First-principles data

With EAM (force field), we obtain for cubic Cu4Al (P2_13, no. 198) (biaxially strained by -2% in the (110) plane) a volume per atom of 13.0 A^3/atom.
With PET-OMat-S (machine-learned potential), we obtain for HfRh (P4/mmm) a Hill shear modulus of 44.46 GPa, a Hill Young's modulus EH of 123.2 GPa, a single-crystal elastic constant C11 of 215.2 GPa, a single-crystal elastic constant C12 of 173.0 GPa, a single-crystal elastic constant C13 of 145.0 GPa and a single-crystal elastic constant C33 of 265.4 GPa.
Calculations on orthorhombic ordered Sn0.25Ge0.125Si0.625 (Amm2, no. 38) with PET-MAD-S 1.6 (machine-learned potential) yield a Debye temperature derived from elastic moduli of 365.5 K.
With WC, we obtain for orthorhombic AgAlTe2 (Amm2, no. 38) a near-Fermi-level density of states (DOS, window half-width ≈ 0.4 eV) of 0.206 states/eV per atom.
Calculations on triclinic FeCo3Pd (P-1, no. 2) (P-1 chemical order, 75% hetero-pairs) with HSE06 yield a net magnetic moment μ of 1.85 μB per atom.
Calculations on EuMg2AgSi (I4mm) with PBEsol yield a calculated density of 5.108 g cm⁻³, an average nearest-neighbor distance ⟨dNN⟩ of 2.729 Å, a cell length a of 4.288 Å, a lattice parameter c of 11.90 Å and an avg. NN distance at the Eu site (16 neighbors) of 3.475 Å.
Measurements on unstrained CdGeP2 (I-42d) find a volume of 22.15 Å³/atom (diffraction). With PBEsol, we obtain for chalcopyrite CdGeP2 (I-42d) (+3% biaxial strain in the (001) plane) a volume per atom of 22.7 A^3/atom.
With PBEsol, we obtain for cubic Lu2Pb2O7 (Fd-3m, no. 227) (at a pressure of 4 GPa) a calculated Eg^dir of 1.032 eV.
Calculations on rhombohedral Hg2Zn3S3Te2 (R3m, no. 160) with HSE06 yield a calculated electronic band gap of 0.65 eV.
Calculations on Ta2NiPt (Pmm2) (at 2 GPa) with r2SCAN+SOC yield a near-Fermi-level density of states (DOS, window half-width ≈ 0.2 eV) of 0.914 states/eV per atom and a ⟨vF⟩ of 3.185 10⁵ m/s.
Calculations on zinc-blende MnN with PBEsol yield a single-crystal elastic constant C44 of 12.27 GPa, a Poisson's ratio νH in the Hill approximation of 0.465, a polycrystalline P-wave velocity of 7.281 km/s, a speed of sound (shear waves, polycrystal) of 1.875 km/s and a Debye temperature derived from elastic moduli of 302.9 K.
Calculations on rhombohedral CuCN (R3m, no. 160) with r2SCAN+D3(BJ) yield a harmonic mean of the directional hole effective masses of 2.173 m0, a single-crystal elastic constant C11 of 19.21 GPa, a single-crystal elastic constant C12 of 8.47 GPa, a single-crystal elastic constant C13 of 14.87 GPa and a single-crystal elastic constant C33 of 648.5 GPa.
Calculations on tetragonal Pd2CuSn (P4/mmm, no. 123) with PBEsol yield a Debye temperature derived from elastic moduli of 302.2 K.
Calculations on hexagonal IrCo5 (P-62m, no. 189) with PET-OMat-S (machine-learned potential) yield a volume per atom of 11.5 A^3/atom.
Calculations on tetragonal Y4Ir3Au (P4/mmm, no. 123) with rSCAN (remark: doubtful: it includes the strain energy of another functional's geometry) yield a formation energy of -0.93 eV per atom.
With PBEsol, we obtain for cubic Cr2AgSe4 (Fd-3m, no. 227) (collinear uudd ordering) a net magnetic moment μ of 0.00 μB per atom.